PET-OMat-S (machine-learned potential) run on ZnHg2Cd2Se3S2 [#8] finished: cell volume per atom = 27.3 Å^3/atom
r2SCAN run on Pb2Au8Sb [#12] finished: electronic density of states near the Fermi level (within about 0.4 eV) = 0.330 states/eV per atom
SOGGA11 run on molybdenum diselenide [#187], at p = 4 GPa finished: m_e* = 0.53 m0 [experiment: MoSe2 (1H monolayer, P63/mmc): electron mass = 0.8 m_e (monolayer, temperature dependence of Shubnikov-de Haas oscillation amplitude)]
r²SCAN+SOC run on Fr4ZnP2 [R-3m] finished: calculated energy gap = 0.66 eV
PBEsol run on Ga5AsSe4 [#71] finished: cell volume per atom = 19.6 Å^3/atom
HSE06 run on PdNb2 [#69] finished: v_t (polycrystal) = 2.627 km/s, elastic-constant Debye temperature T_D = 344.4 K
PET-OMAD-S (machine-learned potential) run on CdCN2 [I-42d] finished: cell volume per atom = 16.6 Å^3/atom [experiment: CdCN2 (R-3m): volume = 13.10 Å³/atom (diffraction)]
SevenNet-0 (machine-learned potential) run on PbCdSn2S4 [I4/mmm] finished: softest optical mode frequency at q = 0 (negative if unstable) = -126.5 cm-1
r²SCAN+rVV10 run on Ta2FeBa3O9 [#164], biaxially strained by -3% in the (0001) plane finished: largest on-site spin moment = 3.670 Bohr magnetons, strain energy per atom = 26.18 meV/atom, half-trace of the in-plane stress tensor (compression negative) = -10.79 GPa
r2SCAN run on BaSrGa2F10 [Imm2] finished: m_e* = 0.58 m0
r2SCAN run on NpH3 [P-3m1] finished: E_form = -0.52 eV/atom
SevenNet-0 (machine-learned potential) run on HfAu3NaTe4 [#215] (remark: without LO-TO splitting) finished: highest optical phonon frequency at Γ = 170 cm-1
r2SCAN run on Sn3Pd2 [#194], biaxially strained by -4.5% in the (10-10) plane finished: unit cell dimension c = 12.54 angstrom, density = 9.078 g cm⁻³, mean nearest-neighbor separation = 2.709 angstrom, shortest Sn–neighbor distance in the first coordination shell = 2.676 angstrom, d_max from Sn to its first coordination shell = 3.608 angstrom, perpendicular strain ε_⊥ along the (10-10) normal = 6.063 %
rVV10+SOC run on ScHI2 [R3m] finished: hole conductivity effective mass (directional harmonic mean) = 1.110 m0
MS-PBEl run on PbTaBa2O6 [#123] finished: calculated energy gap = 0.00 eV
r2SCAN run on CuGa4AlTe8 [P-42m], +3% uniaxial strain along [001] finished: median energy of optical transitions = 3.874 eV, strain energy per atom = 3.358 meV/atom, uniaxial stress σ (positive in tension) = 1.197 GPa